Simulation summary

ordered Sr0.25Ca0.75S [P4/mmm], -0.75% strain applied along the [110] axis by r²SCAN => cell volume per atom 24.2 A^3/atom
stannite Cu2MnSnS4 [I-42m] by GGA-PBEsol => DOS within ~0.2 eV of EF 0.163 states/eV per atom, spin polarization near the Fermi level 26.44 %, largest local magnetic moment (spin contribution) 3.920 μ_B [experiment: ordered moment = 4.28 μB (single crystal, for Mn, 2 K, single-crystal neutron diffraction)]
Cl2 Pb1 [P21/m], biaxial ε∥ = +1.5%, (100) plane by AM05 => cell volume per atom 29.9 A^3/atom [experiment: unstrained Cl2 Pb1 (Pnma): volume = 25.91 Å³/atom (diffraction)]
Al1 In1 O4 Zn1 [Imma] by TASK => CBM effective mass 0.32 mₑ
Hg4Te3Se [Pm] by HSE12s+SOC => computed band gap Eg 0.76 eV
P4 Sn1 Tl2 Zn1 [I-42m] by HSE12s => cell volume per atom 24.8 A^3/atom
Ag1 Cu2 Y3 [P4/mmm], at the lattice parameters of Y3Au2Ag by r²SCAN => DOS within ~0.2 eV of EF 0.588 states/eV per atom, orientationally averaged unscreened plasma frequency 4.694 eV, in-plane Drude plasma frequency 4.826 eV, unscreened plasma frequency along c 4.421 eV, orientation-averaged ρλ product 13.17 10⁻¹⁶ Ω m², (ρλ)_ab 12.19 10⁻¹⁶ Ω m²
C2 Li1 O2 [C2/m], biaxial ε∥ = +1%, (010) plane by HSE => maximum first-shell bond length around oxygen 1.249 Å, out-of-plane strain normal to (010) -0.521 %
Cd1 Mn1 Te2 [Pmm2], at the lattice parameters of CdZnTe2 by r²SCAN+rVV10 => magnetic moment per atom 1.25 μB per atom
Al1 Mn1 Pd1 Ru1 [F-43m], at the lattice parameters of MnRuNiAl by r²SCAN => DOS within ~0.2 eV of EF 0.403 states/eV per atom, average Fermi velocity 2.369 10⁵ m/s, spin polarization near the Fermi level 79.28 %, largest local magnetic moment (spin contribution) 3.620 μ_B
Sr3PBr3 [Pm-3m] by PET-OMAD-S+D3(BJ) (machine-learned potential) => formation energy per atom -2.02 eV atom⁻¹
Cu1 Ir2 Ta1 [P4/mmm] by GGA-PBEsol => ρ(300 K) 11.4 μΩ cm